Computed values

elemental gallium-I | rSCAN | theoretical band gap E$_g$: 0.00 eV [expt.: band gap 0 eV (a metal, no gap)]
Rb$_2$O (dirubidium oxide) (R$\bar{3}$m), (10$\bar{1}$1) face, slab thickness = 14.6 Å | HSE06@PBE (remark: doubtful: the step to a band edge, which was taken from another method's bands, may not hold here) | theoretical band gap E$_g$: 1.57 eV
alpha-germanium(II) telluride (R3m) | HSE06@PBE | theoretical band gap E$_g$: 0.74 eV [expt.: band gap 0.6 eV (distorted rock salt)]
NaBH$_4$ (sodium tetrahydridoborate) (P4$_2$/nmc), (001) face, slab thickness = 14.5 Å | hybrid DFT (HSE06) | theoretical band gap E$_g$: 6.93 eV
beta-trisilicon tetranitride (P6$_3$/m) | HSE06@PBE | theoretical band gap E$_g$: 5.78 eV [expt.: Si3N4 (amorphous): band gap 4.8 eV (photoelectron spectroscopy)]
InI (indium monoiodide) (Cmcm) | HSE06@PBE | theoretical band gap E$_g$: 1.66 eV
orthorhombic tungsten diphosphide(010), slab thickness = 22.2 Å | DFT (LDA) | theoretical band gap E$_g$: 0.00 eV [expt.: bulk WP2 (Cmc21): band gap 0 eV (a metal, no gap)]
HfVS$_4$ (C2/m) | DFT-PBE | theoretical band gap E$_g$: 0.00 eV
ordered BeSe$_{0.5}$S$_{0.5}$ (P$\bar{4}$m2) | GW (G0W0@PBE) | theoretical band gap E$_g$: 3.67 eV
B2Te5 (I4/m), (100) surface, 11.5 Å film | hybrid DFT (HSE06) | theoretical band gap E$_g$: 1.22 eV
MgTaNbO$_6$(101) (P$\bar{4}$2$_1$m), slab thickness = 8.4 Å | hybrid DFT (HSE06) | theoretical band gap E$_g$: 4.24 eV
Sb$_2$STe$_2$ (R3m), two-dimensional structure, 1L | HSE06@PBE | theoretical band gap E$_g$: 1.21 eV
zinc-blende SiGe (F-43m), (110) surface, 13.8 Å film, hydrogen-capped | DFT-PBE | theoretical band gap E$_g$: 0.93 eV [expt.: Si0.5Ge0.5 (alloy, amorphous): optical gap 1.43 eV (film, hydrogenated a-Si,Ge:H, about 50 at.% Ge, magnetron sputtered, Tauc plot)]
MnZnCl$_4$, two-dimensional structure | hybrid DFT (HSE06) | theoretical band gap E$_g$: 4.58 eV
Al$_2$O$_3$ (aluminium oxide) (R3m) | HSE06@PBE | theoretical band gap E$_g$: 5.92 eV [expt.: Al2O3 (phase not stated): band gap 8.85 eV (perpendicular orientation)]
3R-tungsten(IV) sulfide | PBE+D3(BJ) | theoretical band gap E$_g$: 0.89 eV [expt.: optical gap 2.07 eV (3R)]